* tetragonal C4 Ta2 Ti1 V1 (No. 139): DFT-r2SCAN formation energy -0.74 eV/atom
* monoclinic Cu3 K1 S2 (No. 12): DD-r2SCANH with spin-orbit coupling DD-r2SCANH minimum direct gap minus fundamental gap 0.08 eV
* NaTlMg2F6 (P4/mmm): DFT-HSE06 calculated energy gap 5.65 eV
* monoclinic Cl5 Pb1 Y1 (No. 9): r2SCAN+rVV10 formation energy -2.16 eV/atom
* orthorhombic potassium tetraoxorhenate(VII) (KReO4) (No. 63): DFT-r2SCAN magnetization M 0.00 Bohr magnetons per atom
* orthorhombic Ag2 Se3 Sn1 (No. 44): r2SCAN+rVV10 density ρ 5.79 g cm⁻³, cohesive energy 3.24 eV/atom, density of states at the Fermi level 0.031 per eV per atom [measured: Ag2 Se3 Sn1 (cubic): density 7.02 g/cm³ (synthesized at 6.5 GPa and 1000 C)]
* TlSnBr3 (R3): DFT-HSE06 calculated energy gap 2.19 eV
* Cs3CuFeO4 (C2/c): DFT-r2SCAN calculated direct band gap 1.55 eV
* Mn6Pt9Ga4 (P4/mmm): DFT-r2SCAN energy advantage of parallel spin alignment over the best alternative arrangement -146 meV per magnetic atom
* trigonal Al5 B3 C1 Mo1 (No. 156): DFT-r2SCAN formation energy -0.06 eV/atom
* MnO2 (P2/m), compare: structure: DFT (LDA) V_0 (LDA) 9.52 Å³/atom, energy of formation ΔE_f (DFT-LDA) -1.861 eV/atom, highest LDA on-site magnetic moment 2.41 μ_B [measured: MnO2 (P42/mnm): volume 9.30 Å³/atom (diffraction); MnO2 (phase not stated): formation enthalpy -519.7 kJ/mol (298 K)]
* orthorhombic Li4 Sb4 Sr3 (No. 71): DFT-PBE magnetization M 0.00 Bohr magnetons per atom
* triclinic Ba1 Ni2 O8 Te1 (No. 1): r2SCAN+U average volume per atom 14.3 Å³/atom
* orthorhombic Al1 Na1 P2 S6 (No. 43): DFT-r2SCAN density ρ 2.14 g cm⁻³, E_compound − E_competing phases -38 meV atom⁻¹, cohesive energy 3.69 eV/atom
* cubic palladium difluoride (PdF2) (No. 227): DFT-PBE formation energy -1.01 eV/atom [measured: PdF2 (P42/mnm): formation enthalpy -495 kJ/mol (at 298 K, by solution calorimetry)]
* monoclinic tellurium(IV) oxide (TeO2) (No. 4): DFT-r2SCAN average volume per atom 15.9 Å³/atom [measured: TeO2 (P41212): volume 14.66 Å³/atom (diffraction)]